DFT results

[GGA-PBEsol] AlGaLu2O6 [Cm, No. 8]: density = 7.272 g/cm³, mean distance to the nearest neighbour = 1.876 Å, lattice constant a = 12.95 Å, lattice constant b = 3.250 Å, lattice constant c = 5.991 Å, β of the conventional cell = 100.6 °
[rev-vdW-DF2] Hf2SSe3 [Cm]: density = 7.172 g/cm³, mean distance to the nearest neighbour = 2.607 Å, lattice constant a = 13.78 Å, lattice constant b = 3.703 Å, lattice constant c = 6.411 Å, β of the conventional cell = 117.7 °
[GGA-PBEsol] LiAgSb2F12 [R-3m, No. 166]: density = 3.518 g/cm³, mean distance to the nearest neighbour = 1.947 Å, lattice constant a = 5.686 Å, lattice constant c = 29.65 Å, mean distance from the Ag site to its 6 nearest neighbours = 2.362 Å
[GGA-PBEsol] AlGaInP3 [P3m1, No. 156]: density = 3.843 g/cm³, mean distance to the nearest neighbour = 2.386 Å, lattice constant a = 3.952 Å, lattice constant c = 9.723 Å, mean distance from the P site to its 4 nearest neighbours = 2.425 Å
[r²SCAN] Zn6SSe5 [R3, No. 146]: density = 5.107 g/cm³, mean distance to the nearest neighbour = 2.404 Å, lattice constant a = 6.870 Å, lattice constant c = 19.55 Å, mean distance from the Zn site to its 4 nearest neighbours = 2.435 Å
[GGA-PBEsol] Pt [Fm-3m]: density = 21.52 g/cm³, mean distance to the nearest neighbour = 2.772 Å, lattice constant a = 3.920 Å, mean distance from the Pt site to its 12 nearest neighbours = 2.772 Å; vs expt.: density = 21.43 g/cm³ (fcc), a = 3.924 Å (fcc)
[r²SCAN] AlScYN3 [P3m1, No. 156]: density = 4.915 g/cm³, mean distance to the nearest neighbour = 2.221 Å, lattice constant a = 3.194 Å, lattice constant c = 7.759 Å, mean distance from the Al site to its 6 nearest neighbours = 2.155 Å
[GGA-PBEsol] silver indium disulfide [R-3m, No. 166]: density = 6.216 g/cm³, mean distance to the nearest neighbour = 2.661 Å, lattice constant a = 3.762 Å, lattice constant c = 18.75 Å, shortest distance from Ag to another atom = 2.706 Å; vs expt.: a = 3.76, c = 19.364 Å (diffraction); AgInS2 (chalcopyrite, I-42d): density = 5 g/cm³ (X-ray)
[GGA-PBEsol] Ti2BiKO6 [Pmm2, No. 25]: density = 5.772 g/cm³, mean distance to the nearest neighbour = 1.993 Å, lattice constant a = 3.814 Å, lattice constant b = 7.708 Å, lattice constant c = 4.304 Å, mean distance from the Bi site to its 8 nearest neighbours = 2.505 Å; vs expt.: K0.5Bi0.5TiO3 (alloy, tetragonal, P4mm): density = 5.77 g/cm³ (ceramic, 298 K, X-ray density, powder XRD Rietveld)
[GGA-PBEsol] LiSnBi [F-43m]: density = 6.011 g/cm³, mean distance to the nearest neighbour = 3.108 Å, lattice constant a = 7.178 Å, mean distance from the Sn site to its 4 nearest neighbours = 3.108 Å
[GGA-PBEsol] Pb3Si3WO12 [R3, No. 146]: density = 5.767 g/cm³, mean distance to the nearest neighbour = 1.782 Å, lattice constant a = 11.32 Å, lattice constant c = 8.425 Å, mean distance from the Si site to its 4 nearest neighbours = 1.644 Å
[GGA-PBE] Mg4N [Pm-3m, No. 221]: density = 2.150 g/cm³, mean distance to the nearest neighbour = 2.389 Å, lattice constant a = 4.412 Å, mean distance from the Mg site to its first shell of neighbours = 2.815 Å
[GGA-PBE] defect chalcopyrite cadmium indium selenide: density = 5.134 g/cm³, mean distance to the nearest neighbour = 2.647 Å, lattice constant a = 6.007 Å, lattice constant c = 11.80 Å, mean distance from the Cd site to its 4 nearest neighbours = 2.696 Å; vs expt.: density = 5.54 g/cm³ (β), a = 5.81, c = 11.62 Å (β)
[GGA-PBE] ReCaH9 [P6_3/mmc, No. 194]: density = 4.249 g/cm³, mean distance to the nearest neighbour = 1.768 Å, lattice constant a = 4.893 Å, lattice constant c = 8.871 Å, mean distance from the Ca site to its 18 nearest neighbours = 2.603 Å
[GGA-PBEsol] AgNb [R-3m, No. 166]: density = 9.758 g/cm³, mean distance to the nearest neighbour = 2.810 Å, lattice constant a = 2.810 Å, lattice constant c = 14.98 Å, shortest distance from Ag to another atom = 2.810 Å
[GGA-PBEsol] Ga4SbAs3 [P-43m, No. 215], +3% uniaxial strain parallel to [110]: density = 5.301 g/cm³, mean distance to the nearest neighbour = 2.490 Å, shortest distance from Ga to its first shell of neighbours = 2.476 Å, longest distance from Ga to its first shell of neighbours = 2.611 Å, mean transverse strain = -0.713 %